Simulation summary

| Compound | Space group | Case | Functional | Remark | Result | lab value |
|---|---|---|---|---|---|---|
| half-Heusler LiZnP | - | (001) in-plane biaxial strain of +1% | GGA-PBE | - | lowest optical phonon at the zone centre (negative if imaginary) 218.6 cm⁻¹; mean electronic relative permittivity 10.09; long-wavelength refractive index (mean over directions) 3.177 | - |
| Li4AsH | I4_1/a | -2.25% uniaxial deformation along [001] | GGA-PBEsol | without LO-TO splitting | highest zone-center phonon 936 cm-1 | - |
| Sc3InN4 | Pmmm | shear strain of +4.5% between the [100] and [010] directions | r²SCAN | - | calculated smallest direct gap 0.980 eV | - |
| MgZnO2 | P3m1 | - | GGA-PBEsol | - | lattice constant a 3.268 Å; lattice constant c 5.127 Å; density 4.260 g/cm³; mean distance to the nearest neighbour 1.973 Å | - |
| alpha-Li2O | - | - | GGA-PBE | - | calculated band gap 5.0 eV | band gap 8.0 eV |
| Fe4AsP | P4mm | - | GGA-PBEsol | - | formation energy -0.3 eV/atom | - |
| CdHg3Br8 | P-42m | (001) in-plane biaxial strain of +1% | PBE0@PBE | - | calculated band gap 3.3 eV | - |
| NaLiTaNbO6 | R3 | - | MACE-MPA-0 (machine-learned potential) | - | formation energy -2.7 eV/atom | - |
| SrO | P4/nmm | - | PBE+D3(BJ) | doubtful | hole mass (harmonic mean over directions) 1.466 m_e | - |
| GaAlN2 | Pmn2_1 | - | GGA-PBEsol | without LO-TO splitting | highest zone-center phonon 714 cm-1 | - |
| NbWS3Se | P3m1 | - | LDA | doubtful: it includes the strain energy of another functional's geometry | formation energy -1.0 eV/atom | - |
| CaF2-type NiSi2 | - | - | r²SCAN+rVV10 | - | bulk modulus 166 GPa | - |